Calculated properties

* CuRu3 in No. 123: DFT (PBEsol) volume 13 Å³ per atom
* cubic Laves phase YRh2: DFT (PBE) volume 18 Å³ per atom; vs experiment: volume = 17.49 Å³/atom (diffraction)
* CdZnS2 in No. 156: Stillinger-Weber (force field) volume 22 Å³ per atom
* nickeline (NiAs) in P63/mmc: PET-OMAD-S (machine-learned potential) volume 14 Å³ per atom; vs experiment: volume = 14.07 Å³/atom (diffraction)
* In2AlN3 in No. 119, +1.2% axial strain in the [001] direction: PET-OMat-S (machine-learned potential) volume 14 Å³ per atom
* GaAlSb2 in No. 115, (001) in-plane biaxial strain of +2.4%: PBE+D3 volume 31 Å³ per atom
* B1 LiBr: PET-OMAD-S (machine-learned potential) volume 20 Å³ per atom; vs experiment: volume = 20.81 Å³/atom (diffraction)
* Pt in Fm-3m, -0.8% uniaxial strain along [110]: DFT (PBEsol) volume 15 Å³ per atom; vs experiment: unstrained Pt (Fm-3m): volume = 15.09 Å³/atom (diffraction)
* SnPbTe2 in No. 123: WC volume 33 Å³ per atom
* Fe in Fm-3m: DFT (PBE) (remark: doubtful) volume 10 Å³ per atom; vs experiment: volume = 11.58 Å³/atom (diffraction)
* pyrite-type NiP2: DFT (PBEsol) volume 13 Å³ per atom; vs experiment: NiP2 (C2/c): volume = 14.50 Å³/atom (diffraction)
* AlB2-type NbB2 in P6/mmm: PET-MAD-S 1.6 (machine-learned potential) volume 9 Å³ per atom
* zinc-blende CdS: PET-MAD-S 1.6 (machine-learned potential) volume 25 Å³ per atom; vs experiment: volume = 24.81 Å³/atom (diffraction)
* Sn2SbAs in No. 123: DFT (PBEsol) volume 26 Å³ per atom
* TaVAl6 in No. 65: PET-OMAD-S (machine-learned potential) volume 15 Å³ per atom
* AgCuAl in No. 156: EAM (force field) volume 15 Å³ per atom